Q: What does PET-OMat-S (machine-learned potential) give for SnIr2LaSi (I4mm)?
A: The G_VRH is 70.62 GPa, the Young's modulus (Voigt–Reuss–Hill average) is 177.0 GPa, the elastic stiffness c11 is 218.9 GPa, the elastic stiffness c12 is 102.0 GPa, the elastic stiffness c13 is 72.12 GPa and the elastic stiffness c33 is 165.1 GPa.

In experiments on C10H9BrClNO2 (P21) at ambient pressure, the volume is 10.69 Å³/atom (110 K, diffraction).
Task: estimate the rVV10 result for C10H9BrClNO2 (P21) (at a pressure of 2 GPa).
Answer: mean atomic volume 9.6 Å³ per atom